## Sb2Te3 (antimony telluride) (#166)
PET-OMAD-S+D3(BJ) (machine-learned potential) results
average volume per atom: 29.6 Å³/atom
measured: volume 31.24 Å³/atom (diffraction)